Simulation summary

Formula & Symmetry & System & experiment & Theory & Remark & Result \\
\hline
Ba2TiNbS6 & P-3m1 & - & - & DFT (LDA) & - & bulk modulus 61 GPa \\
InGa2P3 & Imm2 & - & - & PET-MAD-S 1.6 (machine-learned potential) & - & volume 21.9 Å³ per atom \\
C54 TiGe2 & Fddd & (100) surface, 6.2 Å film & - & DFT (LDA) & - & surface energy 1.95 J/m² \\
PtZnSn2 & P-3m1, #164 & - & - & PET-MAD-S 1.6 (machine-learned potential) & - & lowest optical phonon at the zone centre (negative if imaginary) 61.84 cm⁻¹ \\
monoclinic gallia(001) slab & - & film thickness 16.9 Å & Ga2O3 (C2/m): electron affinity 4 eV & r²SCAN+D3(BJ) & - & electron affinity 5.31 eV \\
ZrTaN2(10-10) slab & P-3m1, #164 & film thickness 5.2 Å & - & DFT-PBEsol & - & work function 3.97 eV \\
In5GaTe2Se4 & - & freestanding sheet & - & LAK & - & calculated band gap 2.06 eV \\
Sc2O3 & R-3c & (0001) surface, 4.8 Å film & - & DFT-PBE & - & mean distance to the nearest neighbour 1.955 Å; distance between the film's outermost nuclei 3.419 Å; shortest distance between two atoms 1.916 Å \\
GeBiSbTe4 & R3m & sheet, 1 layer & - & TPSS & doubtful & electron affinity 4.08 eV \\
beta-tin(IV) nitride(0001) slab & P63/m, #176 & film thickness 8.6 Å & Sn3N4 (Fd-3m): ionisation energy 5.9 eV (film) & DFT-PBEsol & - & ionization potential 5.79 eV \\
c-boron phosphide & - & - & band gap 2.0 eV (zinc blende) & DFT-HSE06 & - & calculated band gap 2.02 eV \\
Cu2InAlO4 & P-3m1, #164 & - & - & DFT-PBEsol & without LO-TO splitting & highest zone-center phonon frequency 754 cm⁻¹ \\